Sc2GeSb2Se7 in P-3m1, +0.75% biaxial strain in the (0001) plane by rev-vdW-DF2 => cell parameter a 3.984 angstrom, unit cell dimension c 22.29 angstrom, calculated density 5.197 g/cm3, average distance from each atom to its closest neighbor 2.768 angstrom, shortest bond length from Sc to its first coordination sphere 2.632 angstrom, first-shell Sc bond distance (max.) 2.889 angstrom
PdNi3Si8 in Cmmm by PET-OMat-S (machine-learned potential) => bulk modulus B_0 137 GPa
SrTiO3 in #99 by GGA-PBEsol => volume 11.8 Å³/atom [measured: SrTiO3 (Pm-3m): volume 11.91 Å³/atom (diffraction)]
Ba2LaTaO6 in #148 by PET-OMAD-S (machine-learned potential) => volume 16.1 Å³/atom
Hg2SSe in #115 by DFT-LDA => volume 26.4 Å³/atom
In2Ga5As2Sb5 in Cm, +0.5% biaxial strain in the (100) plane by GGA-PBEsol => cell parameter a 18.67 angstrom, unit cell dimension b 4.338 angstrom, unit cell dimension c 10.63 angstrom, calculated density 5.554 g/cm3, average distance from each atom to its closest neighbor 2.588 angstrom, shortest bond length from Ga to its first coordination sphere 2.481 angstrom
MgHgZnTe3 in P3m1 by GGA-PBE (remark: without LO-TO splitting) => highest phonon wavenumber at q = 0 (without LO–TO splitting) 253 cm^-1
AlAg in #166 by r²SCAN => density of states within about 0.2 eV of the Fermi energy 0.309 states/eV per atom, total energy with respect to the P4/mmm structure -16.44 meV per atom
In3AlGa2P6 in #157 by PET-OMat-S (machine-learned potential) => Voigt–Reuss–Hill shear modulus 37.57 GPa, Young's modulus (Voigt–Reuss–Hill average) 94.89 GPa, stiffness matrix element C11 118.1 GPa, stiffness matrix element C12 46.05 GPa, stiffness matrix element C13 31.51 GPa, stiffness matrix element C33 146.3 GPa
Fe2Co2N in #123 by WC => magnetic moment per atom 1.55 μ_B/atom
BiSb3SeTe5 in #160, -1.5% uniaxial strain along [1-100] by PBE+D3(BJ) => mean ε_trans 0.509 %
CrNiAs in #189, +1.5% uniaxial strain along [11-20], other dimensions held by DFT-LDA (remark: doubtful) => magnetic moment per atom 0.45 μ_B/atom [measured: unstrained CrNiAs (P-62m): saturation moment per atom 0.3713 μB (powder, 4.2 K, SQUID magnetometry)]
SiGe in #156, +3% biaxial strain in the (0001) plane, other dimensions held by MACE-MPA-0 (machine-learned potential) => energy difference ΔE with respect to the unstrained lattice 21.90 meV per atom, mean in-plane stress (negative in compression) 4.963 GPa
YSc2In3N6 in #44 by GGA-PBEsol => volume 12.4 Å³/atom
AgAuSc2O4 in #187 by MACE-MPA-0 (machine-learned potential) (remark: without LO-TO splitting) => highest phonon wavenumber at q = 0 (without LO–TO splitting) 629 cm^-1
TlInP2 in #160, +2% biaxial strain in the (11-20) plane by GGA-PBE (remark: without LO-TO splitting) => highest phonon wavenumber at q = 0 (without LO–TO splitting) 284 cm^-1